## SrPt4Ag in F-43m
r2SCAN results
density ρ: 14.59 g/cm^3
average nearest-neighbour interatomic distance: 2.848 angstrom
a: 7.630 angstrom
average distance from Pt to its 6 nearest neighbors: 2.698 angstrom

## La6As2Se3S in C2, constrained to the La6P2Se3S lattice
PBEsol results
mean density of states in a window of roughly ±0.4 eV centred on EF: 0.468 states/eV per atom

## SrCaSe6 in P-4
PET-OMat-S (machine-learned potential) results
remark: without LO-TO splitting
maximum zone-center phonon frequency (no LO-TO splitting): 241 1/cm

## Al3BN2As2 in P3m1
optB86b-vdW results
atomic volume: 14 Å^3/atom

## InNiSn in P4_2/mmc
r2SCAN results
E_f: 0.0 eV atom⁻¹

## SrO2 in Cmcm
PBEsol+D3 results
remark: doubtful: it relaxed to a cell whose proportions differ from the given one's by over 8%
lowest zone-centre optic mode frequency (negative when imaginary): 64.01 1/cm

## Ba2ScO3F in P4/nmm, uniaxially strained by -1.6% along [001]
PBEsol results
strain-induced change in total energy: 1.423 meV per atom
uniaxial tensile stress (negative in compression): -1.778 GPa

## NiWO4 in P2/c
PBEsol results
remark: not the ground state
atomic volume: 10 Å^3/atom
measured: volume = 10.65 Å³/atom (diffraction)